Computed values

formula, symmetry, system, method, remark, result, lab value
BiSbSeTe2, "R3m, #160", -, PBE0@PBE, -, theoretical smallest direct gap 0.895 eV, -
MgZnBi4O12, "Pm, #6", -, DFT-r2SCAN, doubtful, directionally averaged hole effective mass (harmonic mean) 2.279 m0, -
Ga2AlBAs4(11-20) surface, "P3m1, #156", 9.6-Å-thick slab, DFT-r2SCAN, -, ionisation energy 5.22 eV, -
α-lithium gallate(11-20) surface, "R-3m, #166", 7.3-Å-thick slab, DFT-PBEsol, -, theoretical band-gap energy 2.47 eV, "bulk LiGaO2 (Pna21): band gap 5.6 eV (powder, optical band gap)"
InGaAlN3, "Cm, #8", "substitutional zinc impurity at the indium site (site 2 of 2), on 1 of 4 sublattice sites", DFT-PBE, -, lattice parameter along the a axis 16.99 angstrom; lattice parameter b 3.247 angstrom; lattice parameter c 5.729 angstrom; mean dopant–neighbour distance over the 4 closest atoms 2.030 angstrom; atomic volume change ΔΩ/Ω0 -2.443 %, -
Pb2SeS, "P4/mmm, #123", -, MACE-MPA-0 (machine-learned potential), -, Voigt–Reuss–Hill shear modulus 22.85 GPa; polycrystalline Young's modulus (Hill) 58.90 GPa; formation energy referenced to the Fm-3m phases of PbS and PbSe 7.361 meV atom⁻¹; Poisson's ratio from the Hill-averaged bulk and shear moduli 0.289; aggregate compressional wave velocity VP 3.190 km/s; polycrystalline transverse sound velocity 1.738 km/s, -
Li3In(110) surface, "Fm-3m, #225", 4.7-Å-thick slab, DFT-PBE, -, mean nearest-neighbour (NN) spacing 2.869 angstrom; film thickness (nucleus to nucleus) 3.146 angstrom; shortest interatomic distance 2.862 angstrom, -
Cr2I5Cl, -, freestanding sheet, DFT-PBE, -, mean nearest-neighbour (NN) spacing 2.604 angstrom; vertical distance between the top and bottom atoms 3.255 angstrom; lattice parameter along the a axis 6.976 angstrom; lattice parameter b 11.66 angstrom; average distance from Cl to its 2 nearest neighbors 2.395 angstrom; average distance from I to its 2 nearest neighbors 2.732 angstrom, -
SiGe, "R-3m, #166", -, DFT-PBE, -, formation energy per atom 0.02 eV per atom, -
PtPd2, "P-3m1, #164", -, DFT-PBEsol, doubtful, DOS within ~0.4 eV of EF 1.553 states/eV per atom, -
Zn6SeTe5, C2, -, DFT-PBE, -, me* 0.09 m0, -
Ga5NP3As, Imm2, "(100) surface, 7.5 Å film", DFT (LDA), doubtful: it includes the strain energy of another functional's geometry, E_surf 0.88 J m-2, -
InGa5P3Sb2As, "Pm, #6", -, PBE+SOC, doubtful: it includes the strain energy of another functional's geometry, formation energy per atom -0.24 eV per atom, -
Heusler LiAg2Sn, -, -, PET-MAD-S 1.6 (machine-learned potential), -, formation energy per atom -0.20 eV per atom, -
CoNi2(0001) surface, "P-3m1, #164", 18.0-Å-thick slab, EAM (force field), -, E_surf 2.76 J m-2, -
LuNiP(110) surface, "F-43m, #216", 8.2-Å-thick slab, DFT-HSE06, "doubtful: the step to a band edge, which was taken from another method's bands, may not hold here", theoretical band-gap energy 0.25 eV, -
RuCo(10-10) surface, "P-3m1, #164", 4.6-Å-thick slab, DFT-PBE, -, mean nearest-neighbour (NN) spacing 2.473 angstrom; film thickness (nucleus to nucleus) 2.919 angstrom; shortest interatomic distance 2.405 angstrom, -
Ge2Sn3SiN8, "Cm, #8", -, PET-OMat-S (machine-learned potential), -, volume per atom 11.6 Å^3/atom, -
LaSO(110) surface, "Cmce, #64", 5.4-Å-thick slab, DFT-PBE, -, ionisation energy 4.09 eV, -
SnGeO4, -, "film, in (001) orientation,, film thickness ca. 8 Å, Miller indices {101} in the underlying tetragonal lattice, S substitution at the outermost O positions", DFT-HSE06, -, theoretical band-gap energy 1.37 eV, -
hcp zinc(10-11) surface, -, 8.3-Å-thick slab, DFT (LDA), -, theoretical band-gap energy 0.00 eV, "bulk Zn (P63/mmc): band gap 0 eV (a metal, no gap)"
Au2PbP2, "Cmcm, #63", "substitutional tin impurity at the phosphorus site, on 1 of 12 sublattice sites", DFT-PBE, -, DOS within ~0.4 eV of EF 0.334 states/eV per atom, -
HgZnTe2, "R3m, #160", -, PET-OMAD-S (machine-learned potential), -, volume per atom 31.2 Å^3/atom, -
SnSi5N8, Pm, "Se substituting for N (site 6 of 8), 1 in 16", DFT-r2SCAN, -, lattice parameter along the a axis 7.648 angstrom; lattice parameter b 2.954 angstrom; lattice parameter c 7.901 angstrom; average distance from the dopant site to its nearest neighbor 2.297 angstrom; atomic volume change ΔΩ/Ω0 0.130 %, -
Hf2Zr2P4ICl3, -, freestanding sheet, HSE06@PBE, "doubtful: the step to a band edge, which was taken from another method's bands, may not hold here", electron affinity χ 4.03 eV, -
bcc potassium, -, -, vdW-DF2, -, volume per atom 63.0 Å^3/atom, "volume 72.23 Å³/atom (78 K, diffraction)"
Heusler LuCu2In, Fm-3m, "(110) surface, 6.8 Å film", PBE+D3(BJ), -, workfunction 3.84 eV, -
GeSi4, "Cm, #8", "substitutional bismuth impurity at the germanium site, on 1 of 6 sublattice sites", GFN1-xTB (tight binding), "doubtful: the k-points may have missed a band edge, or a crossing of bands", theoretical largest energy gap near the Fermi level 0.316 eV; theoretical highest occupied to lowest unoccupied eigenvalue gap 0.000 eV, "Si0.8Ge0.2 (alloy, amorphous): optical gap 1.62 eV (film, hydrogenated (a-Si1-xGex:H), glow discharge)"
Cu2GaAlO4, "P-3m1, #164", "neutral oxygen vacancy (next to 3 Al and 1 Cu), 32 atoms per supercell", PBE+U+D3, -, theoretical largest energy gap near the Fermi level 1.371 eV; theoretical highest occupied to lowest unoccupied eigenvalue gap 1.371 eV, "undoped CuAl0.5Ga0.5O2 (alloy, R-3m): band gap 2.84 eV (optical absorption)"
Al2PSb, "P3m1, #156", -, LAK, doubtful: it includes the strain energy of another functional's geometry, formation energy per atom -0.37 eV per atom, -
AlB2N2P(100) surface, "Imm2, #44", 7.7-Å-thick slab, DFT-r2SCAN, -, DOS within ~0.2 eV of EF 0.120 states/eV per atom, -
ScInN2, "I4_1/amd, #141", -, MACE-MPA-0+D3(BJ) (machine-learned potential), -, volume per atom 11.9 Å^3/atom, -